{"compound": "orthorhombic C4N4S3", "space_group": "Pbcn, No. 60", "method": "HSE06", "calculated Eg [eV]": 3.59}
{"compound": "SbPO4", "space_group": "P21/m", "method": "HSE06+D3", "calculated Eg [eV]": 5.48}
{"compound": "orthorhombic Li2SiO3 (lithium metasilicate)", "space_group": "Cmc21, No. 36", "method": "HSE06", "calculated Eg [eV]": 7.17}
{"compound": "NiSe", "space_group": "R3m", "method": "r2SCAN+rVV10", "calculated Eg [eV]": 0.00}
{"compound": "tetragonal Co9Ga4Nd", "space_group": "I4/mcm, No. 140", "method": "r2SCAN", "remark": "4f levels left out", "calculated Eg [eV]": 0.00}
{"compound": "orthorhombic FeIrO8Sr4", "space_group": "Cmmm, No. 65", "method": "HSE06", "calculated Eg [eV]": 0.92}
{"compound": "trigonal GeInSe3", "space_group": "P-31m, No. 162", "method": "GW (G₀W₀@HSE06)", "calculated Eg [eV]": 1.73}
{"compound": "MgIrF6", "space_group": "R-3", "method": "HSE06", "calculated Eg [eV]": 2.11}
{"compound": "orthorhombic La3S6Sn", "space_group": "Cmc21, No. 36", "method": "HSE06", "calculated Eg [eV]": 0.00}
{"compound": "monoclinic Na2CeO3 (sodium cerate)", "space_group": "C2/c, No. 15", "method": "HSE06", "calculated Eg [eV]": 4.36}
{"compound": "orthorhombic O4SnZr", "space_group": "Cmmm, No. 65", "method": "HSE06", "calculated Eg [eV]": 3.89}
{"compound": "orthorhombic magnesium germanium nitride", "space_group": "Pna21, No. 33", "method": "an optimally tuned hybrid with spin-orbit coupling", "calculated Eg [eV]": 4.64, "experiment": "MgGeN2 (Pna21): band gap = 4.28 eV (film, optical transmittance)"}